{"compound": "rhombohedral TiAl₂MnO₆", "space_group": "R3", "method": "r2SCAN", "remark": "not the ground state", "Debye temperature from elastic constants [K]": 763.5}
{"compound": "cubic TiCs₂I₆", "space_group": "Fm3̄m", "method": "PET-MAD-S 1.6 (machine-learned potential)", "volume [Å^3/atom]": 43}
{"compound": "36H-SiC", "system": "[0001]–[112̄0] shear strain: +6.75%", "method": "HSE06", "theoretical minimum direct band gap [eV]": 3.640, "strain energy [meV/atom]": 25.21, "shear stress σs [GPa]": 11.57, "measured": "unstrained SiC (cubic, F-43m): smallest direct gap = 6.0 eV (300 K)"}
{"compound": "tetragonal RuNiSmGe₂", "space_group": "I4̄m2", "method": "PBEsol+U+SOC", "net magnetic moment μ [μ_B/atom]": 1.1}
{"compound": "MgPb3S4", "space_group": "C2/m", "system": "-1% biaxial strain in the (001) plane", "method": "PBEsol", "volume [Å^3/atom]": 23}
{"compound": "orthorhombic FeLa₂O₄", "space_group": "Fmmm", "method": "HSE06", "maximum local spin moment [Bohr magnetons]": 3.596}
{"compound": "GaBN2", "space_group": "R3m", "method": "PBEsol", "Hill shear modulus [GPa]": 129.3, "VRH Young's modulus [GPa]": 330.3, "c11 [GPa]": 386.6, "c12 [GPa]": 182.8, "c13 [GPa]": 111.6}
{"compound": "orthorhombic Zr₃MgO", "space_group": "Cmcm", "method": "r2SCAN", "volume [Å^3/atom]": 19}
{"compound": "orthorhombic SrB₂S₄", "space_group": "Cccm", "method": "HSE06", "theoretical minimum direct band gap [eV]": 3.524, "total energy with respect to the R3̄ structure [meV/atom]": -25.51}
{"compound": "C6H9GaF3NO", "space_group": "P21/c", "method": "optPBE-vdW", "hole eff. mass (directional harmonic avg.) [m_0]": 4.226}
{"compound": "CrAu5", "space_group": "C2/m", "system": "-2% uniaxial strain along [001]", "method": "PET-OMat-S (machine-learned potential)", "strain energy [meV/atom]": 1.801, "tension-positive uniaxial stress [GPa]": -1.639}
{"compound": "tetragonal Pd₄Au", "space_group": "I4/mmm", "method": "HSE12s", "volume [Å^3/atom]": 15}
{"compound": "tetragonal GaInY₂", "space_group": "P4/mmm", "method": "r2SCAN", "formation energy per atom [eV atom⁻¹]": -0.6}
{"compound": "orthorhombic Pd₄Zr₃Si₄", "space_group": "Immm", "method": "PBEsol", "formation energy per atom [eV atom⁻¹]": -1.0}
{"compound": "triclinic C₁₄H₁₆Cl₂N₂O₆", "space_group": "P1̄", "method": "rVV10", "volume [Å^3/atom]": 9, "measured": "volume = 9.91 Å³/atom (180 K, diffraction)"}
{"compound": "monoclinic Al₅PdCo₂Ir₂", "space_group": "C2/m", "method": "PET-OMat-S (machine-learned potential)", "frequency of the lowest Γ-point optical mode (negative values denote imaginary frequencies) [cm-1]": 112.8}
{"compound": "hexagonal PtAlCu₁₀", "space_group": "P6̄2m", "method": "PBEsol", "volume [Å^3/atom]": 12}
{"compound": "Si5Se5S", "space_group": "Cm", "method": "LDA", "volume [Å^3/atom]": 20}
{"compound": "monoclinic Ni₈As₂P", "space_group": "C2/m", "method": "HISS", "density of states N(E) averaged over approximately EF ± 0.4 eV [states/eV per atom]": 0.258}
{"compound": "HgMg7S6Se2", "space_group": "P3m1", "method": "PBEsol", "formation energy per atom [eV atom⁻¹]": -1.2}
{"compound": "monoclinic Bi₂Si₂O₇", "space_group": "C2/m", "system": "(001) in-plane biaxial strain of -0.5%", "method": "GW (G₀W₀@HSE06)", "theoretical E_gap [eV]": 4.2}
{"compound": "Yb2O2S", "space_group": "P-3m1", "system": "at 12 GPa", "method": "r2SCAN+rVV10", "remark": "4f levels left out", "hole eff. mass (directional harmonic avg.) [m_0]": 0.874}
{"compound": "monoclinic IrLa₄O₇", "space_group": "C2/m", "system": "at p = 8 GPa", "method": "PBEsol", "density of states N(E) averaged over approximately EF ± 0.4 eV [states/eV per atom]": 0.222}
{"compound": "monoclinic Ti₂AgLi₃Cs₄Te₈", "space_group": "C2", "system": "(001) in-plane biaxial strain of -1%", "method": "HSE06", "theoretical E_gap [eV]": 2.1}